DFT results

compound & symmetry & experimental value & method & remark & result \\
\hline
Co3S4 & C2/m & - & HSE & - & computed minimum vertical gap between the valence and conduction bands 1.30 eV \\
RbGeH & P2$_{1}$/m, no. 11 & - & r2SCAN+rVV10 & - & computed minimum vertical gap between the valence and conduction bands 0.89 eV \\
CrGeMoO6 & P42nm & - & HSE & - & computed minimum vertical gap between the valence and conduction bands 2.38 eV \\
MnCrGeO$_{6}$ & P4$_{2}$nm, no. 102 & - & HSE & - & computed minimum vertical gap between the valence and conduction bands 2.27 eV \\
sodium lanthanum plutonium telluride (Na$_{3}$LaPu$_{2}$Te$_{6}$) & C2/m, no. 12 & - & HSE & - & computed minimum vertical gap between the valence and conduction bands 1.66 eV \\
K2ZnGeS4 & I-4 & - & HSE & - & computed minimum vertical gap between the valence and conduction bands 3.63 eV; bandgap calculated with spin–orbit coupling (SOC) 3.63 eV \\
FeO (iron monoxide) & C2/m, no. 12 & - & HSE & - & computed minimum vertical gap between the valence and conduction bands 2.62 eV \\
potassium silver oxide (KAgO) & I4/mmm, no. 139 & - & HSE & - & computed minimum vertical gap between the valence and conduction bands 2.94 eV; bandgap calculated with spin–orbit coupling (SOC) 2.94 eV \\
Dy(H$_{2}$PO$_{2}$)$_{3}$ & C2/m, no. 12 & - & HSE & 4f levels left out & computed minimum vertical gap between the valence and conduction bands 6.77 eV \\
strontium actinium protactinium nitride (Sr$_{2}$Ac$_{3}$PaN$_{6}$) & C2/m, no. 12 & - & HSE & - & computed minimum vertical gap between the valence and conduction bands 1.47 eV; bandgap calculated with spin–orbit coupling (SOC) 1.21 eV; computed smallest same-k valence-to-conduction gap with SOC 1.21 eV \\
C6H6N4 & P21/c & - & HSE & - & computed minimum vertical gap between the valence and conduction bands 4.63 eV; bandgap calculated with spin–orbit coupling (SOC) 4.61 eV \\
C12H12CuN8 & P-1 & - & HSE & - & computed minimum vertical gap between the valence and conduction bands 2.70 eV \\
C$_{8}$H$_{5}$N$_{4}$NaO$_{4}$ & P-1, no. 2 & - & r2SCAN+rVV10 & - & computed minimum vertical gap between the valence and conduction bands 1.80 eV \\
PuBr$_{3}$F & P1, no. 1 & - & HSE & - & computed minimum vertical gap between the valence and conduction bands 1.55 eV \\
TlI-type stannous sulfide & - & SnS (alpha-SnS, orthorhombic Pnma): smallest direct gap 1.3 eV (single crystal, 300 K, spectroscopic ellipsometry); SnS (phase not stated): band gap 1.1 eV (indirect, bulk) & HSE & - & computed minimum vertical gap between the valence and conduction bands 1.11 eV; bandgap calculated with spin–orbit coupling (SOC) 0.55 eV; computed smallest same-k valence-to-conduction gap with SOC 1.07 eV \\
sodium lutetium selenide (NaLuSe$_{2}$) & R-3m, no. 166 & - & HSE & - & computed minimum vertical gap between the valence and conduction bands 3.92 eV; bandgap calculated with spin–orbit coupling (SOC) 2.53 eV; computed smallest same-k valence-to-conduction gap with SOC 3.79 eV \\
thallium silver protactinium sulfide (Tl$_{2}$AgPaS$_{4}$) & P2/m, no. 10 & - & HSE & - & computed minimum vertical gap between the valence and conduction bands 1.41 eV; bandgap calculated with spin–orbit coupling (SOC) 1.24 eV; computed smallest same-k valence-to-conduction gap with SOC 1.24 eV \\
cesium lead fluoride (CsPb$_{2}$F$_{5}$) & I4/mmm, no. 139 & - & HSE & - & computed minimum vertical gap between the valence and conduction bands 4.77 eV; bandgap calculated with spin–orbit coupling (SOC) 4.29 eV; computed smallest same-k valence-to-conduction gap with SOC 4.29 eV \\
C$_{20}$H$_{25}$NO$_{4}$ & P1, no. 1 & - & r2SCAN+rVV10 & - & computed minimum vertical gap between the valence and conduction bands 3.15 eV \\
strontium scandium tungsten oxide (Sr$_{2}$ScWO$_{6}$) & P2$_{1}$/c, no. 14 & - & HSE & - & computed minimum vertical gap between the valence and conduction bands 1.15 eV \\
C$_{6}$H$_{4}$BF$_{3}$O$_{2}$ (trifluorophenylboronic acid) & P-1, no. 2 & - & HSE & - & computed minimum vertical gap between the valence and conduction bands 4.88 eV; bandgap calculated with spin–orbit coupling (SOC) 4.59 eV \\
NH4Cl & P63mc & - & HSE & - & computed minimum vertical gap between the valence and conduction bands 6.52 eV; bandgap calculated with spin–orbit coupling (SOC) 6.42 eV \\
Ba2CeBe2P4 & C2/m & - & HSE & - & computed minimum vertical gap between the valence and conduction bands 1.34 eV; bandgap calculated with spin–orbit coupling (SOC) 0.96 eV \\
In$_{4}$AtBr$_{3}$ & Cmmm, no. 65 & - & HSE & - & computed minimum vertical gap between the valence and conduction bands 1.26 eV; bandgap calculated with spin–orbit coupling (SOC) 1.05 eV; computed smallest same-k valence-to-conduction gap with SOC 1.05 eV \\